Compound, Symmetry, Case, observed, Functional, Result
BeSiP2, Pna21, -, -, "r²SCAN, of the electrons alone, at long wavelengths", optical birefringence 0.078; refractive index (RI) 2.951
Fe2WO6, P42/mnm, (110) surface, -, r²SCAN+U, surface energy σ 0.73 J m⁻²
B1 baria, -, carriers: electrons, -, a thermal average over PBEsol's bands (fitted to HSE06's), electron conductivity mass m*_c from the HSE06 band structure 0.510 m_0
iron(III) titanate, No. 60, -, Fe2TiO5 (C2/c): volume = 10.43 Å³/atom (diffraction), r²SCAN+U, V/N 10.6 Å^3/atom
RaSiO₃, No. 194, -, -, DFT (r2SCAN), density 7.34 g/cm3; decomposition energy ΔE_d (compound minus competing phases) 183 meV per atom; E_coh 5.92 eV atom⁻¹
LiCaMgAlS4, Pc, -, -, DFT (PBEsol), highest longitudinal piezoelectric stress constant 2.21 C/m²; maximum longitudinal piezoelectric coefficient d_33 94.2 pC/N; maximum longitudinal piezoelectric voltage coefficient 254.0 mV m/N; largest shear piezoelectric strain constant 106.5 pC/N; hydrostatic piezoelectric coefficient d_h 78.1 pC/N; maximum electromechanical coupling coefficient k_t² 45.9 %
Ag₂CuO₄, No. 14, -, -, r²SCAN+U, bulk modulus B_0 94 GPa
beryllium chromite, No. 227, temperature: 300, -, "Boltzmann equation in PET-OMat, on a structure that the potential relaxed and DFT didn't", "MLIP-BTE fraction of phonon thermal conductivity arising from intermode tunneling at room temperature 2.17 %; four-phonon scattering rate normalized to the total rate for heat-carrying phonons at room temperature (BTE with MLP force constants) 3.6 %; Λ_50 at room temperature (phonon BTE, MLIP) 63.7 nm; BTE-calculated a-axis lattice thermal conductivity κ_L at room temperature using a machine learning potential (MLP) 29.92 W/(m·K); b-axis lattice thermal conductivity at room temperature (machine-learned interatomic potential, phonon BTE) 29.92 W/(m·K); lattice contribution to the c-axis thermal conductivity at room temperature from Boltzmann transport theory with a machine learning potential (MLP) 29.92 W/(m·K)"
Be₄Sb₂SiTe₃, No. 119, -, -, DFT (r2SCAN), bulk modulus B_0 60 GPa
ordered Sr₂AgHg₀.₅Cd₁.₅V₃O₁₂, No. 15, "temperature: 300, doping: 20", -, DFT (r2SCAN), "complexity factor (n-type, 10²⁰ carriers/cm³, 300 K) 0.5; thermoelectric power factor (PF) anisotropy ratio, best/worst axis, with electron doping optimized for the best axis (T = 300 K) 8.3; N_v*K* for holes (p = 10²⁰ cm⁻³, T = 300 K) 0.1; peak σS² along the most favourable axis relative to σS² along the least favourable axis at equal p-type doping (300 K) 1.2"
Ta₂CAs₂, No. 166, -, -, "Meep, on r²SCAN", extinction ratio of the wire grid at 193 nm 21.3 dB; wire-grid polarizer transmittance at 193 nm 32 %
Te4S, C2, -, -, r²SCAN+rVV10, "a-axis lattice thermal conductivity at room temperature (r2SCAN, phonon BTE) 1.17 W/(m·K); κ_ph(300 K) parallel to b from the Peierls–Boltzmann equation at the r²SCAN level 0.85 W/(m·K); κ_L along c at room temperature (r2SCAN-BTE) 1.55 W/(m·K); phonon mean free path at 50% cumulative lattice thermal conductivity at room temperature (BTE, r2SCAN) 20.8 nm; κ_L (avg., isotopically pure, 300 K, r2SCAN-BTE) 1.20 W/(m·K); proportion of heat-carrying phonon scattering due to four-phonon interactions in an r2SCAN BTE calculation at room temperature 7.5 %"